| formula | space group | system | theory | remark | volume [Å³/atom] | lab value |
|---|---|---|---|---|---|---|
| gallium tantalate | Cmmm, no. 65 | - | SG4 | - | 10.9 | - |
| MgRbAsBrCl₅ | P1, no. 1 | - | hybrid DFT (HSE06) | - | 31.1 | - |
| InZnAsTe | R3m, no. 160 | - | MACE-MPA-0+D3(BJ) (machine-learned potential) | - | 28.6 | - |
| Sn₂Zn | Fm3̄m, no. 225 | - | AM05 | - | 24.8 | - |
| VZnO₃ | Cmcm, no. 63 | - | HISS | - | 13.8 | - |
| PdCuBa₂Ge₆ | Amm2, no. 38 | - | DFT (PBEsol) | - | 20.8 | - |
| BaAs₃ | C2/m, no. 12 | +0.8% biaxial strain in the (001) plane | PET-OMAD-S (machine-learned potential) | - | 27.1 | - |
| Pd₄PtNb | P2/m, no. 10 | - | DFT (r2SCAN) | - | 15.3 | - |
| T′-lanthanum cuprate | - | - | DFT (LDA) | - | 13.9 | La2CuO4 (Cmce): volume = 13.63 Å³/atom (diffraction) |
| Y2In2Se5S | Cm | -3% uniaxial strain along [001] | r2SCAN+D3(BJ) | - | 27.8 | - |
| W2Ni6MgZn3 | I4mm | - | DFT (PBEsol) | - | 12.3 | - |
| ordered Hf₀.₅Ti₀.₅Ag₂Al | P6̄m2, no. 187 | - | DFT (PBEsol) | - | 17.4 | - |
| cadmium silicon phosphide chalcopyrite | - | - | r2SCAN+D3(BJ) | - | 20.9 | - |
| Ag2GeSTe2 | Cmc21 | - | DFT (LDA) | - | 26.7 | - |
| ordered In₀.₅Al₀.₅P₀.₂₅As₀.₇₅ | P4̄m2, no. 115 | - | r2SCAN+D4 | - | 24.6 | - |
| V₃C | Cmcm, no. 63 | - | HSE12s | - | 10.4 | - |
| ordered BaSn₀.₅Ge₀.₅ | Amm2, no. 38 | +2.25% biaxial strain in the (001) plane | MACE-MPA-0 (machine-learned potential) | - | 37.8 | - |
| SnSTe | P2₁/c, no. 14 | - | DFT (LDA) | - | 30.2 | - |
| tetragonal palladium oxide | P4₂/mmc, no. 131 | +3% uniaxial strain along [001] | optB86b-vdW | - | 12.6 | unstrained PdO (P42/mmc): volume = 12.23 Å³/atom (diffraction) |
| LaBiFeAlO6 | R3 | - | HSE03 | not the ground state | 11.6 | - |
| MgPt2Ga | P4/mmm | - | DFT (r2SCAN) | - | 14.9 | - |
| Li2HgPbO4 | I-42m | - | DFT (PBEsol) | - | 13.1 | - |
| RbSnP | P3m1 | - | PET-OMat-S (machine-learned potential) | - | 32.6 | - |
| PdPt2Te6 | R-3 | - | DFT (PBEsol) | - | 24.1 | - |
| Hf₂N₂O | C2/m, no. 12 | - | PBEsol0 | - | 13.2 | - |
| Zn₆NbHf | P4/mmm, no. 123 | - | PET-OMat-S (machine-learned potential) | - | 15.9 | - |
| Ta2CuPdAl2 | C2/m | - | SevenNet-0 (machine-learned potential) | - | 15.4 | - |
| PdNiCo₄Fe₆ | C2/m, no. 12 | - | DFT (PBEsol) | - | 11.4 | - |
| MgZnS2 | P-4m2 | -1% biaxial strain in the (001) plane | DFT (r2SCAN) | - | 20.9 | - |
| GaCu₃Hf₂ | R3̄m, no. 166 | - | DFT (r2SCAN) | - | 15.1 | - |
| 2H-molybdenum ditelluride | - | - | vdW-DF-cx | - | 25.1 | volume = 24.96 Å³/atom (diffraction) |
| ordered TiNiGe₀.₅Si₀.₅ | R3m, no. 160 | - | DFT (r2SCAN) | - | 14.5 | - |